Calculated properties

crystal; space group; case; experiment; method; remark; result
chalcopyrite copper gallium telluride; -; -; formation enthalpy = -168.2 kJ/mol; r2SCAN meta-GGA; -; formation energy from the elements -0.35 eV/atom
Ti2Ag; I4/mmm, #139; under 4.5 GPa pressure; -; DFT (PBEsol); -; calculated VBM–CBM gap 0.00 eV
antifluorite magnesium stannide; -; -; shear modulus = 34.2 GPa (Voigt average from measured stiffnesses), C11 = 82 GPa, C12 = 20.8 GPa (sound velocities), C44 = 36.6 GPa (sound velocities); WC; -; "shear modulus (VRH average) 28.55 GPa; E_Hill 70.50 GPa; elastic stiffness coefficient c11 77.15 GPa; elastic stiffness coefficient c12 27.80 GPa; elastic stiffness coefficient c44 31.48 GPa; Poisson's ratio (Hill) 0.234"
D03 Fe3Ni; -; under 3 GPa pressure; -; r2SCAN meta-GGA; -; "density of states within about 0.2 eV of the Fermi energy 0.699 states/eV per atom; mean Fermi velocity ⟨v_F⟩ 3.354 10⁵ m/s; near-E_F spin polarization -63.13 %; maximum local spin moment 2.920 Bohr magnetons"
VPtTe4; P2/m, #10; under 6 GPa pressure; -; DFT (PBE); -; atomic volume 24.4 Å³/atom
HfPtS2Se2; P2/m, #10; -; -; MACE-MPA-0+D3(BJ) (machine-learned potential); -; lowest ω_opt(Γ) (< 0 if imaginary) -47.37 cm⁻¹
simple cubic tin; -; -; Sn (I41/amd): volume = 27.06 Å³/atom (298 K, diffraction); DFT (PBE); -; atomic volume 29.3 Å³/atom
lithium calcium aluminum fluoride; P-31c, #163; under biaxial strain of +1.5% in the (0001) plane, other dimensions fixed; -; DFT-LDA; doubtful; harmonic average of the effective mass of holes over crystal directions 7.468 mₑ